Computed values

vacancy-ordered double perovskite Rb2SnBr6 [Fm-3m], on the r2SCAN+rVV10 structure / TASK / calculated band gap: 2.2 eV
chalcopyrite CuAlTe$_2$, geometry from r2SCAN plus rVV10 nonlocal correlation / DD-RSH-CAM with spin-orbit coupling / calculated band gap: 2.3 eV [expt.: band gap 2.06 eV]
CuSiO$_3$·H$_2$O dioptase / revPBE+D3 / calculated band gap: 1.0 eV [expt.: band gap 3.8 eV (rhombohedral dioptase, hexahydrate, powder, 300 K, UV-VIS reflectance)]
orthorhombic Th$_2$Se$_5$ [Pbcn, orthorhombic] / HSE06 / calculated band gap: 1.5 eV